Computed values

Crystal & Symmetry & System & measured & Method & Remark & Result \\
\hline
Ta₂SrBaO₄N₂ & Cmc2₁ & - & Ta2SrBaO4N2 (alloy, Pm-3m): band gap = 1.95 eV (diffuse reflectance) & HSE06 & - & computed Eg (direct) 1.77 eV; computed SOC-corrected band gap 1.74 eV \\
Ba₅B₃O₉Br & Pnma & - & - & an estimate of Ce³⁺'s light (r2SCAN+U ΔSCF and a learned potential's force constants) & - & predicted Stokes shift ΔS of the Ce³⁺ activator 0.17 eV; estimated bandwidth of each component of the Ce³⁺ emission doublet at 300 K 164 meV \\
LiHf4Cu2Si4P2Se2Cl & I4/mmm & (001) surface & - & r2SCAN+rVV10 & - & surface energy γ 0.23 J/m² \\
PdBa₂Se & R-3m & - & - & r2SCANh & - & ΔHf -1.45 eV per atom \\
Cu₈Pt & I4/mmm & - & - & r²SCAN & - & magnetization M 0.00 Bohr magnetons per atom \\
Pt₃Ni & R-3m & - & - & r²SCAN & the magnetic order is undecided & saturation magnetization 0.33 T; spin polarization ratio at the Fermi energy (absolute value) 17 %; E(lowest non-FM order) − E(FM) 1 meV per magnetic atom \\
In₄Lu₂O₉ & P6₃cm & - & - & HSE06 & - & computed bandgap 2.94 eV \\
Ge₂NbOF₇ (10-1) & Pc & - & - & r2SCAN+rVV10 & perhaps lowered by a distortion & surface energy γ 0.28 J/m² \\